Computed values

G0W0@HSE06 predicts that FeCrO3 (R-3) (start: HSE06) has a G0W0 quasiparticle band gap with an HSE06 starting point of 3.05 eV, a minimum direct quasiparticle gap within a single spin channel (G_0W_0, HSE06 starting point) of 3.10 eV, a CBM exchange splitting (G0W0, HSE06 starting point) of 2.12 eV and a VBM exchange splitting ΔEex (G₀W₀/HSE06) of 1.01 eV. Measurements on FeCrO3 (alloy, R-3c) find a band gap of 1.67 eV (diffuse reflectance at room temperature).

G0W0@HSE06 gives manganese(III) fluoride (C2/c) (start: HSE06) a G0W0 quasiparticle band gap with an HSE06 starting point of 4.11 eV, a minimum direct quasiparticle gap within a single spin channel (G_0W_0, HSE06 starting point) of 4.11 eV, a CBM exchange splitting (G0W0, HSE06 starting point) of 2.38 eV and a VBM exchange splitting ΔEex (G₀W₀/HSE06) of 3.32 eV.

G0W0@HSE06 gives NiF3 (R-3) (start: HSE06) a G0W0 quasiparticle band gap with an HSE06 starting point of 2.47 eV, a minimum direct quasiparticle gap within a single spin channel (G_0W_0, HSE06 starting point) of 3.04 eV, a CBM exchange splitting (G0W0, HSE06 starting point) of 0.52 eV and a VBM exchange splitting ΔEex (G₀W₀/HSE06) of 0.49 eV.

G0W0@HSE06 predicts that rock-salt manganese(II) oxide (Fm-3m) (start: HSE06) has a G0W0 quasiparticle band gap with an HSE06 starting point of 3.72 eV, a minimum direct quasiparticle gap within a single spin channel (G_0W_0, HSE06 starting point) of 4.32 eV, a CBM exchange splitting (G0W0, HSE06 starting point) of 0.00 eV and a VBM exchange splitting ΔEex (G₀W₀/HSE06) of 0.00 eV. Experiment gives it a band gap of 3.6 eV (298 K).

G0W0@HSE06 gives MnV2O4 (I41/a) (start: HSE06) a G0W0 quasiparticle band gap with an HSE06 starting point of 3.07 eV, a minimum direct quasiparticle gap within a single spin channel (G_0W_0, HSE06 starting point) of 3.11 eV, a CBM exchange splitting (G0W0, HSE06 starting point) of 0.17 eV and a VBM exchange splitting ΔEex (G₀W₀/HSE06) of 0.95 eV.